DFT results

r²SCANh predicts that CdGa30P30S in R3, No. 146 has a formation energy from the elements of -0.55 eV per atom. r²SCAN+U gives K4HgNiO4 in I41/amd, No. 141 a total magnetic moment per atom of 0.00 μB per atom. DFT (PBEsol) gives HfPd2Ag3 in P4/mmm a modulus of rigidity (G) of 49 GPa and a Young modulus of 132 GPa. r²SCAN+rVV10 gives YPdSi2 (1 3 1) in Cmcm, No. 63 a specific surface energy of 1.45 J/m². anisotropic Eliashberg theory in r²SCAN predicts that Nb2V3Ge in P63/mmc, No. 194 has an anisotropic Eliashberg T_c (r2SCAN) of 11.5 K. DFT (r2SCAN) gives CuZn2 in Cmcm, No. 63 (spin-orbit: if heavy) a phonon-limited resistivity at 300 K along the most conductive direction (r2SCAN, with any spin-orbit correction) of 3.71 μΩ-cm, a resistivity along the most resistive direction divided by that along the least resistive (r²SCAN, any spin-orbit correction included) of 1.14, a phonon-limited resistivity at 77 K from the Ziman formula (r2SCAN, including any spin-orbit correction) of 0.67 μΩ-cm, a temperature coefficient of the phonon-limited resistivity at 300 K (r2SCAN, with any spin-orbit correction) of 0.357 % per K, an electron transport relaxation time τ_tr at 300 K (Drude model, r2SCAN, incl. any SOC correction) of 14.3 fs and a Drude plasma frequency from r2SCAN, SOC-corrected where applicable of 9.22 eV. r²SCAN, with independent particles predicts that InN in Pa-3 has an extinction coefficient k of the film at 193 nm of 1.34 and a film RI at 193 nm of 2.05. r²SCAN+rVV10 predicts that Ba7O6 in R-3, No. 148 has a density ρ of 5.90 g/cm³, a cohesive energy of 5.09 eV per atom and a DOS(E_F) of 0.235 per eV per atom. DFT (r2SCAN) gives Ga3S4 in P-3m1, No. 164 a modulus of rigidity (G) of 16 GPa and a Young modulus of 40 GPa. DFT (r2SCAN) predicts that barium boride in Pm-3m, No. 221 has a volume of 11.1 Å³/atom. In experiments on BaB6 (Pm-3m), the volume is 11.11 Å³/atom (diffraction). DFT (r2SCAN) gives BaGe in Cmcm a formation energy from the elements of -0.72 eV per atom. DFT (r2SCAN) gives Fe2Ga3N5 in Cmc21, No. 36 a volume of 11.3 Å³/atom.